First-principles data

## Ta2VNbC2 (tantalum vanadium niobium carbide) (space group P3m1)
DFT-PBEsol results
bulk modulus K: 250 GPa

## intermetallic Hf2CuAl (space group P4/mmm), at the lattice parameters of Ti2CuAl
DFT (r2SCAN) results
bulk modulus K: 213 GPa

## intermetallic Ta2CuAl (space group P4/mmm)
DFT (r2SCAN) results
bulk modulus K: 178 GPa

## wurtzite boron phosphide (space group P63mc), at 4 GPa
DFT-PBEsol results
bulk modulus K: 185 GPa
lab value: BP (zincblende, F-43m) at ambient pressure: bulk modulus = 170 GPa

## InAl3Sb2As2 (space group P-4m2)
PET-OMAD-S (machine-learned potential) results
bulk modulus K: 54 GPa

## intermetallic Ti2WRu3 (space group P4/mmm)
DFT-PBEsol results
bulk modulus K: 265 GPa

## wurtzite boron nitride
PET-MAD-S 1.6 (machine-learned potential) results
bulk modulus K: 364 GPa
lab value: bulk modulus = 375 GPa (wurtzite)

## rock-salt magnesium selenide, +3% strain applied along the [110] axis
DFT-PBEsol results
bulk modulus K: 61 GPa
lab value: MgSe (Fm-3m): bulk modulus = 62.8 GPa (powder, energy-dispersive X-ray diffraction under pressure)

## YLuP2O8 (space group I-4m2)
DFT-PBE results
bulk modulus K: 137 GPa

## RhRu3 (space group P-6m2)
DFT-PBEsol results
bulk modulus K: 333 GPa

## Ti2VB6 (titanium vanadium boride) (space group R-3m)
DFT-PBEsol results
bulk modulus K: 276 GPa

## perovskite potassium magnesium fluoride (space group Pm-3m)
DFT-PBEsol results
bulk modulus K: 75 GPa
lab value: bulk modulus = 71.2 GPa (cubic perovskite, high-pressure synchrotron powder x-ray diffraction)

## MgSiO3 (space group R-3c)
PET-MAD-S 1.6 (machine-learned potential) results
bulk modulus K: 112 GPa
lab value: MgSiO3 (perovskite, Pnma): bulk modulus = 258 GPa (powder, isothermal, pressure derivative assumed 4, static compression)

## Ga4AsP3 (space group P-43m)
DFT-PBEsol results
bulk modulus K: 81 GPa

## BaPb2As2 (space group P-3m1)
PET-OMAD-S (machine-learned potential) results
bulk modulus K: 34 GPa

## intermetallic CuIr (space group P4/mmm)
DFT-PBEsol results
bulk modulus K: 260 GPa

## BaS (space group Fm-3m), on the lattice of SrS
MACE-MPA-0+D3(BJ) (machine-learned potential) results
bulk modulus K: 87 GPa
lab value: unstrained BaS (6-coordinated): bulk modulus = 55.1 GPa

## BeZn3Se4 (space group P-43m)
DFT-PBEsol results
bulk modulus K: 69 GPa

## intermetallic TaRhAl2 (space group P4/mmm)
MACE-MPA-0 (machine-learned potential) results
bulk modulus K: 184 GPa

## intermetallic Y3CuAu2 (space group P-3m1)
PET-OMAD-S (machine-learned potential) results
bulk modulus K: 84 GPa

## intermetallic ZnLa (space group Pm-3m), at the lattice parameters of MgLa
DFT-PBEsol results
bulk modulus K: 24 GPa

## NaNCO (space group R3m), +1% biaxial strain in the (0001) plane
DFT-PBEsol results
bulk modulus K: 25 GPa

## VTa3N4 (vanadium tantalum nitride) (space group P-6m2)
DFT-PBEsol results
bulk modulus K: 354 GPa

## α-quartz beryllium fluoride
DFT-PBEsol results
bulk modulus K: 15 GPa
lab value: BeF2 (amorphous): bulk modulus = 19 GPa (adiabatic)

## galena (lead sulfide), at 2 GPa
PET-OMAD-S (machine-learned potential) results
bulk modulus K: 61 GPa
lab value: PbS (cubic, Fm-3m) at ambient pressure: bulk modulus = 62 GPa (293 K, polycrystal average from single-crystal data)

## cubic calcium fluoride
DFT-PBEsol results
bulk modulus K: 87 GPa
lab value: bulk modulus = 86.3 GPa (isothermal)

## ruthenium diselenide (space group Pa-3)
DFT-PBEsol results
bulk modulus K: 161 GPa

## ZrPtGe (zirconium platinum germanide) (space group F-43m)
SevenNet-l3i5 (machine-learned potential) results
bulk modulus K: 147 GPa

## Li (space group Fm-3m)
PET-OMAD-S (machine-learned potential) results
bulk modulus K: 13 GPa
lab value: Li (phase not stated): bulk modulus = 11.6 GPa (measurement temperature between 1 and 300 K)

## half-Heusler MgCuBi (space group F-43m)
DFT-PBEsol results
bulk modulus K: 65 GPa

## rock-salt CaS (space group Fm-3m)
DFT-PBEsol results
bulk modulus K: 62 GPa
lab value: bulk modulus = 64 GPa (high-pressure equation of state)

## NaZnGe (sodium zinc germanide) (space group P4/nmm)
DFT (r2SCAN) results
bulk modulus K: 38 GPa